First-principles data

[r2SCAN+rVV10] NaAlF4 (Cmcm): energy of formation = -3.7 eV per atom
[HSE] LuAl4C3N (P3m1): theoretical band gap = 1.2 eV
[r²SCAN] GaSiCN (R3m, #160), (0001) facet (remark: may be polar): surface energy = 3.4 J/m²
[r2SCAN+rVV10] In2Se3 (indium selenide) (P-3m1, #164): net moment = 0.0 μB per atom
[r²SCAN] HfBeSi (hafnium beryllium silicide) (P63/mmc, #194): density = 8.52 g/cm³, energy above competing phases = -89 meV/atom, cohesive energy = 5.63 eV/atom, states at Fermi level = 0.12 per eV per atom
[harmonic phonons in HSE06 (as a correction to r2SCAN's)] BN (F-43m, #216): lowest optical phonon at Γ (negative if imaginary) by HSE06 = 1082 cm⁻¹, highest phonon at Γ without the LO shift by HSE06 = 1082 cm⁻¹, lowest frequency by HSE06 among the waves that double the primitive cell (negative if imaginary) = 499 cm⁻¹, most imaginary phonon (negative, or 0 if there is none) by HSE06 = 0 cm⁻¹, top of the phonon spectrum by HSE06 = 1335 cm⁻¹, mean phonon frequency by HSE06 = 876 cm⁻¹ [experiment: highest zone-centre phonon = 1056 cm⁻¹ (zinc blende (cubic), Raman scattering)]
[DD-r2SCANH with spin-orbit coupling] Ga3Mo2Se7 (gallium molybdenum selenide) (P-6, #174): excess of the least direct gap over the band gap by DD-r2SCANH = 0.06 eV
[r2SCANh] SrNb2O4 (strontium niobium oxide) (Pbcm, #57): theoretical least direct gap = 2.29 eV, theoretical band gap with spin-orbit coupling = 1.92 eV, density = 5.99 g/cm³, energy above competing phases = 22 meV/atom